Calculated properties

Ag₃Cu₃Sn₂ [Pm] by PET-OMAD-S (machine-learned potential) => atomic volume 16.1 Å³/atom
Al₈Te₄Se₃S [P3m1], (0001) biaxial strain, ε = -3.6% by vdW-DF-cx => computed smallest valence-to-conduction band gap at the same k-point 1.266 eV
titanium aluminide [P4/nmm], -1.5% axial strain along [100] at fixed cross-section by r2SCAN (remark: doubtful) => mean Fermi velocity ⟨v_F⟩ 2.631 10⁵ m/s
germanium telluride [F-43m] by rev-vdW-DF2 => atomic volume 37.9 Å³/atom; vs measured: GeTe (Fm-3m): volume 27.16 Å³/atom (diffraction)
RuCoNi₂Al₅ [Pmm2], under 8 GPa by PBEsol => average DOS within approximately ±0.2 eV of the Fermi level 0.813 states/eV per atom, spin polarization near the Fermi level -13.55 %
Ag₉InSnBi [P3m1] by PBE => E_f 0.01 eV atom⁻¹
Pt3Cd3Ga2 [Pmm2], at 16 GPa by PBEsol => lattice parameter a 4.346 Å, lattice constant b 5.559 Å, c-axis lattice parameter 4.991 Å, ρ 14.62 g/cm3, mean nearest-neighbour distance 2.704 Å, longest Cd bond length in the first coordination shell 2.883 Å
ordered Cd₀.₂₅Hg₀.₇₅S [P3m1] by Stillinger-Weber (force field) => minimum optical phonon frequency ω_min at the Γ point (imaginary modes negative) 40.89 cm⁻¹
ordered AlSb₀.₅As₀.₅ [R3m] by PBE => E_f -0.29 eV atom⁻¹
Sc₄In₃YN₈ [Pm] by mBJ => electron band mass 0.60 m_e
Zr₂HfSnTe₈ [P2/m] by WC => average DOS within approximately ±0.4 eV of the Fermi level 0.425 states/eV per atom
ErNbInC [P63mc] by PBE => atomic volume 18.5 Å³/atom
calcite-type cobalt carbonate, lattice fixed to that of MnCO₃ by B3LYP => magnetization M 0.00 μ_B/atom
Ba₄P₂FCl [C2/m] by PBEsol => lattice parameter a 14.36 Å, lattice constant b 4.541 Å, c-axis lattice parameter 7.886 Å, ρ 4.373 g/cm3, mean nearest-neighbour distance 3.137 Å, conventional unit cell angle β 100.5 °
MnFe [P4/mmm], uniaxial strain ε = +2.4% along [001] by MACE-MPA-0 (machine-learned potential) (remark: without LO-TO splitting) => maximum zone-center phonon frequency (no LO-TO splitting) 129 cm⁻¹
ordered Hf₀.₅Zr₀.₅F₄ [P2] by PET-MAD-S 1.6+D3(BJ) (machine-learned potential) => atomic volume 12.0 Å³/atom